Computed values

Measurements on YPO4 (I41/amd) find a volume of 11.87 Å³/atom (diffraction). Calculations on yttrium(III) phosphate (I41/amd, #141) with r²SCAN yield an atomic volume of 10.3 Å³ per atom.
With PET-OMat-S (machine-learned potential), we obtain for TiNi7 (P-6m2, #187) (remark: without LO-TO splitting) a highest phonon wavenumber at q = 0 (without LO–TO splitting) of 287 cm⁻¹.
Calculations on PdPt6 (R-3m, #166) with MS-PBEl yield an electronic density of states near the Fermi level (within about 0.2 eV) of 0.900 states/eV per atom.
In experiments on unstrained MnCo2Si (Fm-3m), the saturation moment per atom is 1.27 μB. With DFT-LDA, we obtain for Heusler MnCo2Si (Fm-3m, #225) (-1.2% isotropic strain within the (001) plane) a net magnetic moment μ of 1.25 Bohr magnetons per atom.